{"compound": "B2 RhAl", "space_group": "Pm-3m", "method": "PET-OMat-S (machine-learned potential)", "modulus of rigidity (Hill average) [GPa]": 92.50, "Hill Young's modulus EH [GPa]": 238.7, "relative energy vs. the P3m1 polymorph [meV atom⁻¹]": -694.6, "Poisson's ratio (Voigt–Reuss–Hill average)": 0.290, "polycrystalline longitudinal sound velocity [km/s]": 6.260, "polycrystalline transverse sound velocity [km/s]": 3.404}
{"compound": "SnO", "space_group": "Pmn21", "system": "-1% uniaxial strain along [001]", "method": "HSE06+D3(BJ)", "calculated direct band gap [eV]": 2.624, "measured": "unstrained SnO (P4/nmm): smallest direct gap 2.27 eV"}
{"compound": "NaLiB2O4", "space_group": "No. 82", "system": "-3.6% uniaxial strain parallel to [110]", "method": "PBE+D3(BJ)", "electron effective mass [m0]": 0.65}
{"compound": "SnHgSeTe", "system": "ultrathin sheet", "method": "WC", "remark": "doubtful: it includes the strain energy of another functional's geometry", "formation energy [eV per atom]": -0.16}
{"compound": "famatinite Cu3SbS4", "space_group": "I-42m", "system": "-1.5% biaxial strain in the (100) plane", "method": "TPSS", "D(E) averaged from about 0.2 eV below to about 0.2 eV above EF [states/eV per atom]": 0.167}
{"compound": "KAlF4", "space_group": "I-4m2", "system": "+4.5% shear strain between [100] and [001]", "method": "PBE", "mean nearest-neighbour distance [angstrom]": 1.881, "min. F–1NN distance [angstrom]": 1.703, "maximum first-shell F–neighbour separation r_max [angstrom]": 1.705}
{"compound": "body-centered cubic tungsten", "method": "PBEsol", "elastic stiffness c44 [GPa]": 152.2, "Poisson's ratio (Voigt–Reuss–Hill average)": 0.292, "polycrystalline longitudinal sound velocity [km/s]": 5.257, "polycrystalline transverse sound velocity [km/s]": 2.849, "θD^el [K]": 377.9, "measured": "C44 160.6 GPa (single crystal), Poisson's ratio 0.28 (polycrystal, 295 K), longitudinal speed of sound 5.22 km/s (ultrasonic), transverse speed of sound 2887 m/s, or 2.887 km/s (293 K), Debye temperature 383 K (compiled low-temperature limit)"}
{"compound": "PtCu", "space_group": "No. 156", "system": "(0001) in-plane biaxial strain of +1.5%", "method": "MEAM (force field)", "energy relative to the unstrained structure [meV atom⁻¹]": 5.278, "average in-plane stress (tensile positive) [GPa]": 3.974}
{"compound": "ordered Mg0.5Zn0.5O", "space_group": "No. 160", "system": "(10-10) in-plane biaxial strain of -0.75%", "method": "HSE06@PBE", "calculated direct band gap [eV]": 3.460, "measured": "Mg0.5Zn0.5O (alloy, P63mc): band gap 4.5 eV (film)"}
{"compound": "ZrPtS4", "space_group": "P2/m", "system": "+2% uniaxial strain along [001]", "method": "PBE+D3(BJ)", "maximum first-shell S–neighbour separation r_max [angstrom]": 2.558, "mean lateral strain ε_lat [%]": -0.454}
{"compound": "3R-molybdenum diselenide", "method": "LDA", "calculated direct band gap [eV]": 1.482, "measured": "MoSe2 (P63/mmc): smallest direct gap 1.57 eV (300 K, A exciton transition energy, exciton binding not added)"}
{"compound": "Li2TaNbO6", "space_group": "No. 148", "system": "(0001) in-plane biaxial strain of +1%", "method": "PBE", "cell volume per atom [A^3/atom]": 11.0}
{"compound": "B3PAs2", "space_group": "No. 44", "system": "(100) in-plane biaxial strain of +1.6%", "method": "GFN1-xTB (tight binding)", "cell volume per atom [A^3/atom]": 13.0}
{"compound": "TaNb3Si2C6", "space_group": "P3m1", "method": "PBEsol", "remark": "doubtful: it includes the strain energy of another functional's geometry", "formation energy [eV per atom]": 0.05}
{"compound": "Zr10Al3Sb3", "space_group": "No. 189", "method": "PBEsol", "D(E) averaged from about 0.4 eV below to about 0.4 eV above EF [states/eV per atom]": 0.655}
{"compound": "Ga2AlP3", "space_group": "No. 156", "system": "-2.4% uniaxial strain parallel to [1-100]", "method": "GW (G₀W₀@PBE)", "calculated direct band gap [eV]": 2.763}
{"compound": "ordered PdSi0.25Ge0.75", "space_group": "No. 6", "method": "PBEsol", "mass density [g/cc]": 8.985, "mean nearest-neighbour distance [angstrom]": 2.469, "a [angstrom]": 5.675, "lattice constant b [angstrom]": 3.539, "lattice parameter c [angstrom]": 6.180, "lattice parameter β (conventional cell) [°]": 90.03}
{"compound": "LaRe3Si2", "space_group": "P6/mmm", "system": "+1% biaxial strain in the (0001) plane", "method": "PBEsol", "lattice strain perpendicular to the (0001) planes [%]": -0.829}
{"compound": "Au5Bi", "space_group": "No. 155", "system": "+1.6% uniaxial strain parallel to [1-100]", "method": "PBE", "a [angstrom]": 5.516, "mass density [g/cc]": 16.49, "mean lateral strain ε_lat [%]": -0.860}
{"compound": "Ru9Rh", "space_group": "P-6m2", "method": "AM05", "D(E) averaged from about 0.2 eV below to about 0.2 eV above EF [states/eV per atom]": 0.848}
{"compound": "Ge3Sn3N8", "space_group": "Pm", "method": "PBEsol", "cell volume per atom [A^3/atom]": 14.2}
{"compound": "CdHgSTe", "space_group": "No. 160", "method": "Stillinger-Weber (force field)", "remark": "without LO-TO splitting", "maximum zone-center phonon frequency (no LO-TO splitting) [cm-1]": 328}
{"compound": "IrPtO4", "space_group": "Pmmm", "method": "PBE", "cell volume per atom [A^3/atom]": 11.1}
{"compound": "PbVS3", "space_group": "Pm-3m", "method": "r2SCAN+rVV10", "calculated VBM–CBM gap [eV]": 0.00}
{"compound": "Pb2NbHfO6", "space_group": "P4/mmm", "method": "TPSS", "D(E) averaged from about 0.2 eV below to about 0.2 eV above EF [states/eV per atom]": 0.382}
{"compound": "Pb2HfTiO6", "space_group": "No. 99", "method": "MACE-MPA-0 (machine-learned potential)", "remark": "without LO-TO splitting", "maximum zone-center phonon frequency (no LO-TO splitting) [cm-1]": 720}
{"compound": "Lu2TaNbO8", "space_group": "No. 3", "method": "PBE", "harmonic average of the effective mass of holes over crystal directions [m0]": 1.960}
{"compound": "TaPtS4", "space_group": "No. 10", "method": "PBE", "D(E) averaged from about 0.2 eV below to about 0.2 eV above EF [states/eV per atom]": 0.558}
{"compound": "ordered Sc0.5In0.5N", "space_group": "No. 166", "method": "PBE", "cell volume per atom [A^3/atom]": 12.2}
{"compound": "NaLaHf2O6", "space_group": "No. 123", "method": "TPSS", "remark": "doubtful", "electron effective mass [m0]": 0.61}
{"compound": "Pb3Zr2SnO9", "space_group": "No. 123", "system": "at a pressure of 4 GPa", "method": "PET-MAD-S 1.6 (machine-learned potential)", "cell volume per atom [A^3/atom]": 13.8}
{"compound": "TaNbC2", "space_group": "C2/m", "method": "r²SCAN", "D(E) averaged from about 0.2 eV below to about 0.2 eV above EF [states/eV per atom]": 0.340}